Formula & Symmetry & System & Method & Remark & Highest zone-center phonon [cm-1] & experiment \\
\hline
SnGe₇Si₄ & P1, No. 1 & - & MACE-MPA-0 (machine-learned potential) & without LO-TO splitting & 395 & - \\
Hf₄MoPd & P4/mmm, No. 123 & - & MACE-MPA-0 (machine-learned potential) & without LO-TO splitting & 142 & - \\
Zn₂Si & Fm3̄m, No. 225 & -2% biaxial strain in the (001) plane & DFT-LDA & without LO-TO splitting & 271 & - \\
chalcopyrite MgGeP₂ & - & - & r²SCAN & without LO-TO splitting & 389 & - \\
CaIn₂As₂ & R3̄m, No. 166 & - & PET-OMAD-S (machine-learned potential) & without LO-TO splitting & 204 & - \\
RuGe₂ & C2/m, No. 12 & +1% uniaxial strain along [100] & r²SCAN & without LO-TO splitting & 325 & - \\
Ti₃AuRh₂ & P4/mmm, No. 123 & - & GGA-PBEsol & without LO-TO splitting & 288 & - \\
TiV5 & P-3m1 & - & GGA-PBEsol & without LO-TO splitting & 278 & - \\
wurtzite CdTe & P6₃mc, No. 186 & +2% biaxial strain in the (11-20) plane & HSE & without LO-TO splitting & 133 & unstrained CdTe (F-43m): highest zone-centre phonon 141 cm⁻¹ (Raman scattering) \\
AgCuAl₂O₄ & P6̄m2, No. 187 & - & PET-OMAD-S (machine-learned potential) & without LO-TO splitting & 802 & - \\
SrAgO₂ & C2/m, No. 12 & +2.4% uniaxial strain along [001], other dimensions held & r²SCAN+D3(BJ) & without LO-TO splitting & 510 & - \\
BaAlGeF & P4/nmm, No. 129 & - & SG4 & without LO-TO splitting & 319 & - \\
BeCN₂ & I4̄m2, No. 119 & - & PET-OMat-S (machine-learned potential) & without LO-TO splitting & 2134 & - \\
HfCo₃ & Pm3̄m, No. 221 & on the lattice of HfIr3 & HSE & doubtful; without LO-TO splitting & 206 & - \\
CaAu2 & Imma & - & PET-OMat-S (machine-learned potential) & without LO-TO splitting & 177 & - \\
IrNi₂Ge₄ & R3̄m, No. 166 & - & GGA-PBEsol & without LO-TO splitting & 249 & - \\
KTlS & P3m1, No. 156 & - & PET-OMat-S (machine-learned potential) & without LO-TO splitting & 198 & - \\
SnPtS₂Te₂ & P3m1, No. 156 & - & rVV10 & without LO-TO splitting & 256 & - \\
Al₄NPAs₂ & P4̄2m, No. 111 & +1% biaxial strain in the (001) plane & GGA-PBEsol & without LO-TO splitting & 492 & - \\
Ag2InGaSe4 & I-42m & - & GGA-PBEsol & without LO-TO splitting & 244 & - \\
ordered In₀.₄Ga₀.₆P₀.₈Sb₀.₂ & R3m, No. 160 & +0.8% biaxial strain in the (0001) plane & PET-MAD-S 1.6 (machine-learned potential) & without LO-TO splitting & 370 & - \\
Cd₆SeS₃Te₂ & C2, No. 5 & - & r²SCAN & without LO-TO splitting & 266 & - \\
CsCuC₂ & P4/mmm, No. 123 & on the lattice of RbCuC2 & r²SCAN & without LO-TO splitting & 1991 & unstrained CsCuC2 (P42/mmc): highest zone-centre phonon 1945 cm⁻¹ (powder, Raman) \\
BaN2 & C2/c & - & GGA-PBEsol & without LO-TO splitting & 1602 & - \\